First-principles data

HSE06 run on In₂Se₂S (space group I4₁md) finished: computed bandgap = 2.33 eV
HSE06+D3 run on POBr2F (space group Pnma) finished: computed bandgap = 5.48 eV
HSE06 run on columbite-type NiV₂O₆ (space group Pbcn) finished: computed bandgap = 3.28 eV
r2SCAN run on GaGeO3 (space group P-31m) finished: computed bandgap = 3.00 eV
HSE06 run on MgAs₂ (space group I4₁22) finished: computed bandgap = 1.50 eV
HSE06 run on BaY₂Si₂O₇F₂ (space group P-1) finished: computed bandgap = 6.93 eV
HSE06 run on ordered GeSe₀.₅S₀.₅ (space group R3m) finished: computed bandgap = 0.67 eV [lab value: GeSe0.5S0.5 (alloy, Pnma): band gap = 1.28 eV (optical absorption)]
HSE06 run on SrMg₂Bi₂ (space group P-3m1) finished: computed bandgap = 1.13 eV
r²SCAN+U run on SrMo₂O₄ (space group I4₁/amd) finished: computed bandgap = 2.69 eV
HSE06 run on MnGe₂Se₄ (space group Pnma) finished: computed bandgap = 1.33 eV
HSE06 run on elpasolite Cs₂NaYF₆ (space group Fm-3m) finished: computed bandgap = 9.45 eV
r2SCAN run on LaHfRh (space group P4/nmm) finished: computed bandgap = 0.00 eV
HSE06 run on Ba₂GeTe₂Se₂ (space group P2₁/m) finished: computed bandgap = 1.55 eV
r²SCAN+rVV10 run on HgZn₂Te₃ (space group Cc) finished: computed bandgap = 0.95 eV
r²SCAN+U run on Ca₃Fe₃(AsO₄)₄ (space group P2₁/c) finished: computed bandgap = 2.45 eV
QSGW run on ordered Hg₀.₅Cd₀.₅Se₀.₅S₀.₅ (space group R3m) finished: computed bandgap = 1.15 eV
LDA run on Ti₃RhC₂ (space group P6₃/mmc) finished: computed bandgap = 0.00 eV
HSE06 run on CuCdF₄ (space group I4/mcm) finished: computed bandgap = 5.46 eV
r²SCAN+U run on In₃VO₆ (space group Ia-3) finished: computed bandgap = 1.20 eV
HSE06 run on K₂Mn₂Si₃O₉ (space group Pc) finished: computed bandgap = 3.91 eV
HSE06 run on Mg2CoH5 (space group P4/nmm) finished: computed bandgap = 1.32 eV [lab value: band gap = 2.0 eV (empty Mg p-states to valence band edge, X-ray absorption and emission)]
r²SCANh run on chalcopyrite-type CuPN₂ finished: computed bandgap = 3.00 eV
GW (G₀W₀@r²SCAN) run on rutile SnO₂ (space group P4₂/mnm) finished: computed bandgap = 3.42 eV [lab value: band gap = 3.6 eV (300 K, optical)]
HSE06 run on Rb2SnAs2Se6 (space group P-3) finished: computed bandgap = 1.18 eV